Crystal; Space group; System; Functional; Result; experimental value
CdPbTe2; R-3m; (11-20) slab, 4.5 Å thick; r2SCAN+rVV10; ionization potential (IP) 5.16 eV; -
6H-CdI2; P-3m1; sheet, 2 layers; HSE06+D3(BJ); calculated minimum direct band gap 3.504 eV; CdI2 (P63mc): smallest direct gap = 3.8 eV (at an unstated temperature, by optical reflectivity, on a single crystal)
LiFeAs (lithium iron arsenide); P4/nmm; (100) slab, 3.8 Å thick; PBE; workfunction 4.16 eV; -
VNbTaN3; P3m1; neutral vanadium vacancy, supercell of 24 atoms; PBEsol; "average nearest-neighbor outward relaxation at the defect site 0.109 Å; maximum atomic displacement in the host lattice 0.116 Å"; -